DFT results

crystal; space group; case; functional; remark; result; measured
WMo2S5Te; Cm, monoclinic; two-dimensional (2D) nanosheet, 3 layers; HSE06+D3(BJ); doubtful; ionization potential 3.97 eV; -
NbS; P3m1, trigonal; Si atom occupying a Nb lattice site, 1 in 18; DFT-HSE06; -; density of states within about 0.4 eV of the Fermi level 0.482 states/eV per atom; -
TaMo2; P4/mmm, tetragonal; -; EAM (force field); -; "elastic constant C44 103.8 GPa; Poisson's ratio (Hill average) 0.314; longitudinal speed of sound in a polycrystal 5.389 km/s; transverse speed of sound in a polycrystal 2.807 km/s; elastic Debye temperature 368.7 K"; -
NaPrTiO4; P4/nmm, tetragonal; -; r2SCAN+SOC; -; net magnetic moment 0.28 μB per atom; -
Pt4CuGa(110) surface; C2/m, monoclinic; 10.8 Å film; DFT-HSE06; doubtful: it includes the strain energy of another functional's geometry; surface energy 1.73 J/m²; -
Lu2Te3(11-20) surface; R-3, rhombohedral; 3.7 Å film; DFT-HSE06; -; calculated smallest direct gap 1.754 eV; -
HfNb3C4; Cmmm; Ti substituting for Nb (site 1 of 2), 1 in 12; DFT-r2SCAN; -; substitution energy -0.74 eV; -
CaMnF6; Fm-3m; (001) surface, 12.1 Å film; MS-B86bl; -; largest spin moment on one atom 2.706 μB; -
PtS2; R-3m, rhombohedral; two-dimensional (2D) nanosheet, 1 layer; GW (G0W0 from r2SCAN); -; calculated band gap 3.27 eV; PtS2 (P-3m1): optical gap 1.6 eV (nanostructure, 1 layer)
Mg2Au3Bi(110) surface; P4/mmm, tetragonal; 9.4 Å film; DFT-PBEsol; -; surface energy 0.72 J/m²; -
orthorhombic LaTiO3; Pnma; Zr substituting for Ti, 1 in 8; DFT-r2SCAN; -; "lattice constant a 5.649 Å; lattice constant b 7.942 Å; lattice constant c 5.590 Å; mean distance from the doped site to its 6 nearest neighbours 2.082 Å; change in volume per atom 2.103 %"; -
Cu8In; I4/mmm, tetragonal; -; r2SCAN+D3(BJ); -; density of states within about 0.2 eV of the Fermi level 0.300 states/eV per atom; -
CsK2AsO4(100) surface; I-42m, tetragonal; 9.6 Å film; DFT-HSE06; -; "mean distance to the nearest neighbour 2.082 Å; distance between the film's outermost nuclei 8.030 Å; shortest distance between two atoms 1.681 Å"; -
HgZnS2; R3m; neutral S vacancy (next to 1 Hg and 3 Zn), 28-atom cell; evGW0@r2SCAN; -; "calculated widest gap near the Fermi level 1.745 eV; calculated gap between filled and empty levels 1.745 eV"; -
Li2ZnSi; P-3m1, trigonal; Ga atom occupying a Zn lattice site, 1 in 18; DFT-PBEsol; -; density of states within about 0.4 eV of the Fermi level 0.087 states/eV per atom; -
ZnSn2Bi; R3m; (11-20) surface, 4.4 Å film; DFT-r2SCAN; -; surface energy 0.26 J/m²; -